Computed values

ilmenite-type MgSnO3 (R-3, No. 148) by rigid-ion Morse (force field) -> single-crystal elastic constant C44 53.90 GPa, polycrystalline Poisson's ratio ν (Hill average) 0.301, isotropic aggregate V_P 6.607 km s⁻¹, isotropic aggregate V_S 3.525 km s⁻¹, Debye characteristic temperature from elastic data 520.2 K
MnFePd (P3m1) by SevenNet-0 (machine-learned potential) -> single-crystal elastic constant C44 51.99 GPa, polycrystalline Poisson's ratio ν (Hill average) 0.342, isotropic aggregate V_P 5.497 km s⁻¹, isotropic aggregate V_S 2.692 km s⁻¹, Debye characteristic temperature from elastic data 385.7 K
In3Te2S (P-3m1, No. 164) by SevenNet-l3i5 (machine-learned potential) -> single-crystal elastic constant C44 20.05 GPa, polycrystalline Poisson's ratio ν (Hill average) 0.337, isotropic aggregate V_P 3.220 km s⁻¹, isotropic aggregate V_S 1.598 km s⁻¹, Debye characteristic temperature from elastic data 175.8 K
LiRuZn2 (Fm-3m, No. 225) by DFT-PBE -> single-crystal elastic constant C44 74.63 GPa, polycrystalline Poisson's ratio ν (Hill average) 0.342
CdSiN2 (P3m1, No. 156) by PET-OMAD-S (machine-learned potential) -> single-crystal elastic constant C44 49.72 GPa, polycrystalline Poisson's ratio ν (Hill average) 0.311, isotropic aggregate V_P 6.487 km s⁻¹, isotropic aggregate V_S 3.395 km s⁻¹, Debye characteristic temperature from elastic data 493.4 K
Mo (Im-3m) by DFT-PBE -> single-crystal elastic constant C44 102.4 GPa, polycrystalline Poisson's ratio ν (Hill average) 0.300, isotropic aggregate V_P 6.428 km s⁻¹, isotropic aggregate V_S 3.436 km s⁻¹, Debye characteristic temperature from elastic data 455.8 K; vs experiment: C44 = 109 GPa (single crystal, 293 K), Poisson's ratio = 0.32 (bcc, 298 K), longitudinal speed of sound = 6.25 km/s (polycrystal, 295 K), transverse speed of sound = 3.35 km/s (bcc), Debye temperature = 380 K (bcc, mean value)
Li2AsTaO6 (R3, No. 146) by MACE-MPA-0+D3(BJ) (machine-learned potential) -> single-crystal elastic constant C44 28.67 GPa, polycrystalline Poisson's ratio ν (Hill average) 0.264, isotropic aggregate V_P 5.177 km s⁻¹, isotropic aggregate V_S 2.933 km s⁻¹, Debye characteristic temperature from elastic data 445.3 K
CdTiCo6C2 (P4/mmm, No. 123) by MACE-MPA-0 (machine-learned potential) -> single-crystal elastic constant C44 67.78 GPa
face-centered cubic Re by DFT (LDA) -> single-crystal elastic constant C44 237.9 GPa, polycrystalline Poisson's ratio ν (Hill average) 0.286, isotropic aggregate V_P 5.576 km s⁻¹, isotropic aggregate V_S 3.050 km s⁻¹, Debye characteristic temperature from elastic data 417.1 K; vs experiment: Re (P63/mmc): longitudinal speed of sound = 5.3 km/s (polycrystal), transverse speed of sound = 2.89 km/s (polycrystal), Debye temperature = 415 K (calorimetric, low-temperature specific heat); Re (hcp, P63/mmc): Poisson's ratio = 0.29 (298 K)
CoAuSn2 (P-3m1, No. 164) by MACE-MPA-0 (machine-learned potential) -> single-crystal elastic constant C44 40.16 GPa, polycrystalline Poisson's ratio ν (Hill average) 0.324, isotropic aggregate V_P 3.811 km s⁻¹, isotropic aggregate V_S 1.944 km s⁻¹, Debye characteristic temperature from elastic data 239.5 K
CuZnO2 (P3m1, No. 156) by MACE-MPA-0 (machine-learned potential) -> single-crystal elastic constant C44 20.65 GPa
Ba2HfCrO6 (P4/mmm, No. 123) by SevenNet-l3i5 (machine-learned potential) -> single-crystal elastic constant C44 84.96 GPa
NaYGe2O6 (P4/mmm, No. 123) by SevenNet-l3i5 (machine-learned potential) -> single-crystal elastic constant C44 107.4 GPa, polycrystalline Poisson's ratio ν (Hill average) 0.258, isotropic aggregate V_P 7.548 km s⁻¹, isotropic aggregate V_S 4.310 km s⁻¹, Debye characteristic temperature from elastic data 646.0 K
face-centered cubic Pt by DFT-PBEsol -> single-crystal elastic constant C44 78.18 GPa, polycrystalline Poisson's ratio ν (Hill average) 0.395, isotropic aggregate V_P 4.184 km s⁻¹, isotropic aggregate V_S 1.744 km s⁻¹, Debye characteristic temperature from elastic data 238.1 K; vs experiment: C44 = 76.5 GPa (single crystal, 300 K), Poisson's ratio = 0.387 (annealed), longitudinal speed of sound = 3.96 km/s (298 K), transverse speed of sound = 1730 m/s, or 1.73 km/s (293 K), Debye temperature = 225 K (fcc, 298 K)
Au2ZnO4 (I4_1/amd, No. 141) by MACE-MPA-0 (machine-learned potential) -> single-crystal elastic constant C44 13.43 GPa, polycrystalline Poisson's ratio ν (Hill average) 0.327, isotropic aggregate V_P 3.331 km s⁻¹, isotropic aggregate V_S 1.689 km s⁻¹, Debye characteristic temperature from elastic data 229.9 K
InAl2As3 (I-4m2) by PET-MAD-S 1.6+D3(BJ) (machine-learned potential) -> single-crystal elastic constant C44 45.81 GPa
ZnGeCl6 (R-3, No. 148) by MACE-MPA-0 (machine-learned potential) -> single-crystal elastic constant C44 10.30 GPa, polycrystalline Poisson's ratio ν (Hill average) 0.280, isotropic aggregate V_P 3.275 km s⁻¹, isotropic aggregate V_S 1.810 km s⁻¹, Debye characteristic temperature from elastic data 209.8 K
BaCaZr2O6 (P4/mmm, No. 123) by PET-OMat-S+D3(BJ) (machine-learned potential) -> single-crystal elastic constant C44 54.87 GPa
Cu2CdGeTe4 (I-4, No. 82) by PET-OMAD-S (machine-learned potential) -> single-crystal elastic constant C44 25.53 GPa
face-centered cubic Cu by DFT-PBE -> single-crystal elastic constant C44 76.74 GPa, polycrystalline Poisson's ratio ν (Hill average) 0.340, isotropic aggregate V_P 4.829 km s⁻¹, isotropic aggregate V_S 2.379 km s⁻¹, Debye characteristic temperature from elastic data 346.6 K; vs experiment: C44 = 75.4 GPa (cubic, single crystal, 298 K), Poisson's ratio = 0.35 (298 K), longitudinal speed of sound = 5.01 km/s (298 K), transverse speed of sound = 2.27 km/s (298 K), Debye temperature = 345 K (0 K, from elastic constants)
Co5Ag6Au (P3m1, No. 156) by EAM (force field) -> single-crystal elastic constant C44 38.38 GPa, polycrystalline Poisson's ratio ν (Hill average) 0.356, isotropic aggregate V_P 4.353 km s⁻¹, isotropic aggregate V_S 2.059 km s⁻¹, Debye characteristic temperature from elastic data 281.5 K
cubic CsSnCl3 by DFT-PBEsol -> single-crystal elastic constant C44 5.34 GPa, polycrystalline Poisson's ratio ν (Hill average) 0.323, isotropic aggregate V_P 3.372 km s⁻¹, isotropic aggregate V_S 1.723 km s⁻¹, Debye characteristic temperature from elastic data 178.0 K
Ti4ZnSiC2 (P-6m2, No. 187) by PET-OMat-S (machine-learned potential) -> single-crystal elastic constant C44 73.17 GPa
Ru (Fm-3m, No. 225) by r2SCAN+rVV10 -> single-crystal elastic constant C44 259.6 GPa, polycrystalline Poisson's ratio ν (Hill average) 0.261, isotropic aggregate V_P 6.950 km s⁻¹, isotropic aggregate V_S 3.952 km s⁻¹, Debye characteristic temperature from elastic data 549.5 K; vs experiment: Ru (A3, P63/mmc): Debye temperature = 580 K; Ru (hcp, P63/mmc): Poisson's ratio = 0.25 (298 K, annealed), longitudinal speed of sound = 6530 m/s, or 6.53 km/s (293 K), transverse speed of sound = 3740 m/s
Pb2HfSnO6 (P4/m, No. 83) by SevenNet-0 (machine-learned potential) -> single-crystal elastic constant C44 74.90 GPa
Zr2CP (P4/mmm) by MACE-MPA-0 (machine-learned potential) -> single-crystal elastic constant C44 80.00 GPa, polycrystalline Poisson's ratio ν (Hill average) 0.221, isotropic aggregate V_P 7.082 km s⁻¹, isotropic aggregate V_S 4.241 km s⁻¹, Debye characteristic temperature from elastic data 555.9 K
TaCrC2 (R-3m) by MACE-MPA-0 (machine-learned potential) -> single-crystal elastic constant C44 161.6 GPa
ScYN2 (P4/mmm, No. 123), cell parameters taken from ScInN2 by DFT-PBE (remark: doubtful) -> single-crystal elastic constant C44 142.0 GPa, polycrystalline Poisson's ratio ν (Hill average) 0.224, isotropic aggregate V_P 8.964 km s⁻¹, isotropic aggregate V_S 5.345 km s⁻¹, Debye characteristic temperature from elastic data 762.8 K
chalcopyrite MgSiP2 by SevenNet-l3i5 (machine-learned potential) -> single-crystal elastic constant C44 41.56 GPa, polycrystalline Poisson's ratio ν (Hill average) 0.318, isotropic aggregate V_P 6.944 km s⁻¹, isotropic aggregate V_S 3.589 km s⁻¹, Debye characteristic temperature from elastic data 432.1 K
TiRuTe (F-43m, No. 216) by DFT-PBE -> single-crystal elastic constant C44 53.23 GPa, polycrystalline Poisson's ratio ν (Hill average) 0.336, isotropic aggregate V_P 5.237 km s⁻¹, isotropic aggregate V_S 2.605 km s⁻¹, Debye characteristic temperature from elastic data 324.8 K
InAlO3 (R32) by SevenNet-l3i5 (machine-learned potential) -> single-crystal elastic constant C44 77.76 GPa, polycrystalline Poisson's ratio ν (Hill average) 0.307, isotropic aggregate V_P 7.212 km s⁻¹, isotropic aggregate V_S 3.804 km s⁻¹, Debye characteristic temperature from elastic data 571.1 K
NiAg2 (I4/mmm, No. 139) by MACE-MPA-0 (machine-learned potential) -> single-crystal elastic constant C44 58.35 GPa, polycrystalline Poisson's ratio ν (Hill average) 0.336, isotropic aggregate V_P 3.948 km s⁻¹, isotropic aggregate V_S 1.960 km s⁻¹, Debye characteristic temperature from elastic data 262.0 K